* VLiCs2O4 (Cmc21, No. 36): DD-RSH-CAM with spin-orbit coupling theoretical band gap 8.1 eV; vs expt.: optical gap = 3.7 eV (at an unstated temperature, by diffuse reflectance, on a polycrystalline sample)
* Th4Ga3Pd11La2O10 (P4mm, No. 99): r2SCAN, with independent particles film's extinction coefficient k at 193 nm 1.16, film's refractive index n at 193 nm 2.15
* Cu2CaO2 (I41/amd, No. 141): HSE06 theoretical least direct gap 2.75 eV
* SnKSb (P63mc, No. 186), temperature: 600, bands: hse06, carriers: electrons, doping: 19: AMSET without the carriers' screening of phonons (r2SCAN's bands fitted to HSE06's, with spin-orbit coupling) mobility of electrons at 600 K by AMSET 109 cm²/(V s), mobility of electrons at 600 K by AMSET along the second-best axis 135 cm²/(V s), share of polar phonons in the pure crystal's scattering of electrons at 600 K 83 %, rate at which polar phonons scatter electrons in the pure crystal at 600 K 50.2 per ps, mobility with 10¹⁹ electrons per cm³ at 600 K by AMSET 88 cm²/(V s), conductivity with 10¹⁹ electrons per cm³ at 600 K by AMSET 141 S/cm
* SnHfZn2N4 (Pc, No. 7): GGA-PBEsol shear modulus 57 GPa, Young's modulus 152 GPa
* TiCu3Si2 (P4/nmm): r²SCAN shear modulus 81 GPa, Young's modulus 204 GPa
* Cd4Hg4PoTe7 (F-43m, No. 216): r2SCAN+rVV10 net magnetic moment 0.0 μB/atom
* RuCa4Si (P4/nmm, No. 129), wavelength: 633, thickness: 10: GGA-PBEsol mean absorption of a small sphere in water from 400 to 700 nm 43.6 μm² per μm³, mean absorption of a small sphere in water from 700 to 1350 nm 10.9 μm² per μm³, mean ε2 of the transitions between bands from 800 to 2500 nm 22.3
* Au5Cu10Cs4 (P4/n, No. 85), wavelength: 633, thickness: 10: r2SCAN, from the optical spectrum plasma energy of the free electrons 2.62 eV
* Hf2CN (P4/mmm, No. 123): r²SCAN bulk modulus 266 GPa
* OsPtAl2 (P4/mmm), (001) surface: r²SCAN work function 4.3 eV
* Sc2AsSe (P4/mmm, No. 123), spin-orbit: if heavy: r²SCAN phonon-limited resistivity at 300 K along the best direction in r2SCAN, with any correction for spin-orbit coupling 18.74 μΩ cm, ratio of the highest to the lowest resistivity by direction in r2SCAN, with any correction for spin-orbit coupling 1.13, phonon-limited resistivity at 77 K by Ziman's formula in r2SCAN, with any correction for spin-orbit coupling 2.51 μΩ cm, rise of the phonon-limited resistivity with temperature at 300 K in r2SCAN, with any correction for spin-orbit coupling 0.373 % per K, Drude lifetime of the electrons at 300 K in r2SCAN, with any correction for spin-orbit coupling 11.1 fs, plasma energy in r2SCAN, with any correction for spin-orbit coupling 4.67 eV
* CaMgS2 (R-3m): DD-r2SCANH excess of the least direct gap over the band gap by DD-r2SCANH 1.05 eV
* Mn2SbTe (11-23) surface (P-6m2, No. 187): r²SCAN surface energy 0.5 J/m2
* Be2NiFe (P4/mmm, No. 123): r²SCAN net magnetic moment 0.5 μB/atom
* Zn2CdLi2Ge3P4S4 (P-4, No. 81): HSE06 formation energy -0.6 eV/atom
* Tc4Mo3Ta (Im-3m, No. 229): GGA-PBEsol volume 15 Å³/atom
* SnCdAgLiSe4 (I-4, No. 82), temperature: 300: Boltzmann equation in r2SCAN mean lattice thermal conductivity at 300 K by the Boltzmann equation in r2SCAN 1.50 W/(m K), lattice thermal conductivity in its worst direction at 300 K by the Boltzmann equation in r2SCAN 1.47 W/(m K), ratio of the best direction's lattice thermal conductivity to the worst's at 300 K by the Boltzmann equation in r2SCAN 1.04, mean width of the phonons, as a share of their frequency, in r2SCAN at 300 K 3.0 %, share of the lattice thermal conductivity that is tunnelling between modes at 300 K by the Boltzmann equation in r2SCAN 5.03 %
* V2NbTaLa2Sr2O12 (Pc, No. 7): r2SCAN+U largest atomic moment 2.07 μB, magnetisation 0.00 T, lead of parallel spins over the best other order -31 meV per magnetic atom
* CaMgSn2O6 (R3): HSE06 theoretical least direct gap 4.72 eV, theoretical band gap with spin-orbit coupling 4.46 eV
* MgSiF6 (magnesium hexafluorosilicate) (R-3, No. 148): r²SCAN volume 11 Å³/atom
* CrNdB4 (211) surface (Pbam, No. 55): r²SCAN surface energy 2.3 J/m2
* V2Sc2C3 (Cmmm, No. 65): a learned potential, on a structure that the potential relaxed and DFT didn't volume by a learned potential, on a structure that it relaxed and DFT didn't 12.05 Å³ per atom, formation energy by a learned potential, on a structure that it relaxed and DFT didn't -0.565 eV per atom, energy above rivals by a learned potential, on a structure that it relaxed and DFT didn't 47 meV per atom
* ordered Ga0.25Al0.75N (Pmn21, No. 31): HSE06 formation energy -1.3 eV/atom
* ordered Hg0.5Cd0.5P2 (C2, No. 5): r2SCAN+rVV10 net magnetic moment 0.0 μB/atom
* SnAu2CdS4 (P2/c, No. 13): HSE06 theoretical least direct gap 1.66 eV
* W2SrO7 (P21/c, No. 14): r²SCAN bulk modulus 76 GPa
* V3CrSr4O12 (Cmmm, No. 65): r2SCAN+U shear modulus 115 GPa, Young's modulus 286 GPa
* K2Hf3O6(O2) (P21/m): r2SCAN0 formation energy -3.0 eV/atom
* MoTeSe (P63mc), (11-28) surface: r2SCAN+rVV10 surface energy 0.9 J/m2
* Co3Fe2 (I4/mmm, No. 139): r²SCAN bulk modulus 202 GPa
* W3Ta2Ge2Si8 (13-2) surface (C2, No. 5): r2SCAN+rVV10 surface energy 1.9 J/m2